Simulation summary

K3O9Rb6Rh2 (space group C2/m, monoclinic) was studied in r²SCAN, where its ρ_calc equals 4.05 g/cm3, its energy above the convex hull of competing phases equals 40 meV atom⁻¹ and its cohesive energy equals 3.41 eV/atom.
WFeAl4 (space group F222) (transition: Curie) was studied in PBE linear response, mean field, where its mean-field Curie temperature from linear-response theory equals 1005 K.
Within r²SCAN, AuF2Li (space group R-3m, rhombohedral) is found to have a heat of formation of -2.0 eV/atom.
La2Si2Sb (space group R-3m) was studied in r²SCAN, where its net magnetization equals 0.0 Bohr magnetons per atom.
I2La2Rh (space group R-3m, rhombohedral) was studied in r2SCAN+rVV10, where its volume equals 34 Å³/atom.
Within r2SCANh, Be4O5Sr (space group C2, monoclinic) is found to have a computed smallest direct gap of 5.87 eV, a ρ_calc of 3.56 g/cm3 and an energy above the convex hull of competing phases of 26 meV atom⁻¹.
Measurements on Li2SiO3 (Cmc21) find a density of 2.52 g/cm³. Within r²SCAN, lithium metasilicate (space group C2/m, monoclinic) is found to have a ρ_calc of 3.33 g/cm3, an energy above the convex hull of competing phases of 74 meV atom⁻¹ and a cohesive energy of 5.38 eV/atom.
K2O4Sr (space group Ibam, orthorhombic) was studied in r²SCAN, where its volume equals 17 Å³/atom.
Within r²SCAN, Sc2Rh6B (space group Fm-3m) is found to have a shear modulus of elasticity of 99 GPa and a Young's modulus (Y) of 258 GPa.
Within the learned potential PET-OMATPES, at its own relaxed structure and not DFT's, Mn2NiSb4Sr2 (space group P4mm, tetragonal) is found to have an equilibrium volume predicted by a machine-learned interatomic potential of 25.64 Å³/atom, a formation energy ΔEf with structures relaxed and evaluated by a machine-learned interatomic potential of -0.662 eV/atom and a ΔE_MLIP vs. competing phases (all phases MLIP-relaxed) of 65 meV atom⁻¹.
ordered RuAs0.5P1.5 (space group Pm, monoclinic) was studied in r²SCAN, where its computed VBM–CBM gap equals 0.5 eV.
Within HSE06, Cl2Cs2O4Os (space group P-4m2, tetragonal) is found to have a computed smallest direct gap of 2.43 eV.
Er2CuCl7 (space group C2) was studied in vdW-DF3-opt2, where its heat of formation equals -2.0 eV/atom.
Within r2SCAN+rVV10, As2CsHgRb3 (space group P-3m1, trigonal) is found to have a heat of formation of -0.5 eV/atom.
When Gd2O3 (Ia-3) is measured, the volume is 15.70 Å³/atom (diffraction). hexagonal gadolinium oxide (space group P-3m1, trigonal) was studied in PBE, where its volume equals 14 Å³/atom.
Within r²SCAN, delafossite CuO2Rh (space group R-3m, rhombohedral) is found to have a heat of formation of -0.8 eV/atom.